Calculated properties

Formula  Space group  System  Theory  Result  experimental value
Ti3WAl8  Amm2, #38  -  r²SCAN  lattice constant a 7.903 Å; lattice constant b 3.892 Å; lattice constant c 12.07 Å  -
Ga5AlP3Sb3  P3m1  -  PBE  lattice constant a 4.128 Å; lattice constant c 20.46 Å  -
Ta3AlC2 MAX phase  -  -  PBE  lattice constant a 3.100 Å; lattice constant c 19.26 Å  a = 3.09, c = 19.135 Å (293 K, diffraction)
w-BN  -  substitutional Ge on the B site, 1/18 substitution  PBEsol  lattice constant a 2.577 Å; lattice constant c 4.290 Å; mean distance from the doped site to its 4 nearest neighbours 1.814 Å; change in volume per atom 4.819 %  -
TiPtSe4  P-3m1, #164  substitutional Rh on the Pt site, 1/6 substitution  PBE+D3(BJ)  lattice constant a 3.636 Å; lattice constant c 21.55 Å; mean distance from the doped site to its 6 nearest neighbours 2.466 Å; change in volume per atom -0.633 %  -
SrAl2Si2  P-3m1  Pb substituting for Al, 1 in 12  PBEsol  lattice constant a 4.224 Å; lattice constant c 7.314 Å; mean distance from the doped site to its 4 nearest neighbours 2.716 Å; change in volume per atom 2.020 %  -
In6PAs3Sb2  Cm, #8  -  PBEsol  lattice constant a 5.868 Å; lattice constant b 5.770 Å; lattice constant c 17.21 Å  -
MgZnO2  Pm, #6  -  PBEsol  lattice constant a 5.197 Å; lattice constant b 3.005 Å; lattice constant c 7.333 Å  -
AlS  P6_3mc, #186  substitutional I on the S site (site 1 of 4), 1/24 substitution  r2SCAN+D3(BJ)  lattice constant a 3.566 Å; lattice constant c 32.00 Å; mean distance from the doped site to its 3 nearest neighbours 2.765 Å; change in volume per atom 1.365 %  -
Mo4S3Se5  P3m1, #156  substitutional As on the S site (site 3 of 3), 1/9 substitution  PBE+D3(BJ)  lattice constant a 3.238 Å; lattice constant c 24.70 Å; mean distance from the doped site to its 3 nearest neighbours 2.549 Å; change in volume per atom -0.323 %  -
Ti2NCl  P-3m1, #164  -  PBEsol  lattice constant a 3.037 Å; lattice constant c 6.256 Å; density 4.824 g/cm³; mean distance to the nearest neighbour 2.224 Å; shortest distance between two atoms 2.074 Å  -
Pt8GeSi7  Pm, #6  substitutional As on the Si site (site 2 of 7), dopant: As, 7.14%  PBEsol  lattice constant a 5.944 Å; lattice constant b 3.629 Å; lattice constant c 11.28 Å; mean distance from the doped site to its 8 nearest neighbours 2.704 Å; change in volume per atom 1.029 %  -
ZrTiC2  R-3m, #166  substitutional Mg on the Ti site, 1/7 substitution  PBEsol  lattice constant a 3.200 Å; lattice constant c 15.49 Å; mean distance from the doped site to its 6 nearest neighbours 2.298 Å; change in volume per atom 1.177 %  -
Ti5Al2C3 MAX phase  -  substitutional Mg on the Ti site (site 1 of 3), 1/20 substitution  LDA  lattice constant a 3.031 Å; lattice constant c 47.93 Å; mean distance from the doped site to its 6 nearest neighbours 2.231 Å; change in volume per atom 0.848 %  -
ZnIn2S4  -  substitutional Cu on the Zn site in a sheet, at an equibiaxial in-plane strain of +1.2%, 1 of every 4 replaced  PBE+D3(BJ)  lattice constant a 3.962 Å; height between the outermost atoms 9.298 Å; mean distance from the doped site to its 3 nearest neighbours 2.302 Å; change in area per atom 0.000 %  -
Ba3Zr2O7  I4/mmm, #139  substitutional F on the O site (site 3 of 3), 1/14 substitution  r²SCAN  lattice constant a 4.210 Å; lattice constant c 21.92 Å; mean distance from the doped site to its nearest neighbour 2.339 Å; change in volume per atom 0.540 %  -